Computed values

With PET-MAD-S 1.6 (machine-learned potential), we obtain for Cs2TcF6 (space group P-3m1) a volume of 18.6 Å³ per atom. In experiments on it, the volume is 18.66 Å³/atom (200 K, diffraction).

With r²SCAN, we obtain for trigonal C2Hf3Se2Ti (space group P-3m1, trigonal) (on the lattice of Hf3TiC2S2) a mean distance to the nearest neighbour of 2.333 Å and a mean distance from the Se site to its 6 nearest neighbours of 2.650 Å.

With GGA-PBEsol, we obtain for YAsO4 (space group I41/amd) (remark: without LO-TO splitting) a highest zone-center phonon frequency of 642 cm⁻¹. When it is measured, the highest zone-centre phonon is 888 cm⁻¹ (powder, Raman).

Calculations on tetragonal MgPbSe2 (space group P4/mmm, tetragonal) (P-1 order with 67% unlike pairs) with r²SCAN yield a formation energy of -0.93 eV per atom.

With PET-OMat-S (machine-learned potential), we obtain for orthorhombic CoGePtSi (space group Pmc21, orthorhombic) a bulk modulus of 167 GPa.

With r²SCAN, we obtain for trigonal Co4NbTa (space group P-3m1, trigonal) (remark: doubtful: the cells may be in different spin or electronic states, so their differences needn't come from the stated change) a Young's modulus (Hill average) of 140.8 GPa.

Calculations on orthorhombic Ge5STe4 (space group Imm2, orthorhombic) with DFT-LDA (remark: doubtful) yield a mean electron effective mass of 0.23 electron masses.

With PBEsol+DMFT, we obtain for RhPt7 (space group Fm-3m) (on the lattice of RhLi7) a largest lasting moment of a d shell in the paramagnet of 0.275 μB, a largest instantaneous moment of a d shell of 1.300 μB and a mass enhancement of the quasiparticles of 1.055.